Simulation summary

At the r2SCAN level, orthorhombic Ba3RhAs3 (Cmme) shows a heat of formation of -1.02 eV atom⁻¹.
According to r2SCAN+rVV10, trigonal Ru2P2Se (P-3m1) has a heat of formation of -0.35 eV atom⁻¹.
According to HSE06, rhombohedral Na8MgIn6TiS16 (R-3m) has a heat of formation of -1.08 eV atom⁻¹.
At the r2SCAN+U level, Cu3Co4O7 (R3m) shows a density of 6.32 g cm⁻³ and a signed distance to the hull of all other phases (positive above) of 36 meV per atom.
At the r2SCAN level, monoclinic Ag2OF (P21/c) shows a heat of formation of -0.64 eV atom⁻¹.
At the r2SCAN level, tetragonal LiMn4Ru2Pt4Cu (P4/mmm) shows a largest atom-resolved magnetic moment of 3.76 Bohr magnetons, a μ_0M_s of 0.00 T, an absolute DOS spin polarization at EF of 0.00 % and a ferromagnetic stabilization energy relative to the lowest competing magnetic order of -244 meV per magnetic atom.
According to HSE06, monoclinic CaNiScO4 (P2/c) (remark: the magnetic order is undecided) has a largest atom-resolved magnetic moment of 0.91 Bohr magnetons, a μ_0M_s of 0.00 T and a ferromagnetic stabilization energy relative to the lowest competing magnetic order of -1 meV per magnetic atom.
At the r2SCAN level, hexagonal Ni3Pd3Si2B (P-62m) (remark: the crystal is unstable) shows a reaction energy for release of solid Ni of -0.97 eV per Ni atom.
According to r2SCAN+rVV10, orthorhombic CuTiO2(TeO3) (Pna21) has a calculated band-gap energy of 1.54 eV.
At the r2SCAN level, monoclinic LaHfFe2 (P2/m) shows a cell volume per atom of 19.9 Å³/atom.
According to r2SCAN, triclinic In9B (P-1) has a cell volume per atom of 24.9 Å³/atom.
At the HSEsol level, hexagonal CsPaSe3 (P63/mmc) shows a calculated direct gap Eg^dir of 1.46 eV, a density of 5.69 g cm⁻³ and a signed distance to the hull of all other phases (positive above) of -32 meV per atom.
At the r2SCAN level, monoclinic Al2MoO6 (P21/c) shows a net spin moment of 0.00 μ_B/atom.
According to r2SCAN+U, ilmenite-type manganese metagermanate (R-3) has a cell volume per atom of 10.5 Å³/atom. In experiments on MnGeO3 (Pbca), the volume is 12.20 Å³/atom (diffraction).
At the r2SCAN+U+rVV10 level, the (001) facet of tetragonal LiCu5V2O8 (P-42m) shows a surface energy of 0.87 J/m².
At the r2SCAN level, tetragonal Mn2CrO6 (P42/mnm) shows a net spin moment of 0.00 μ_B/atom.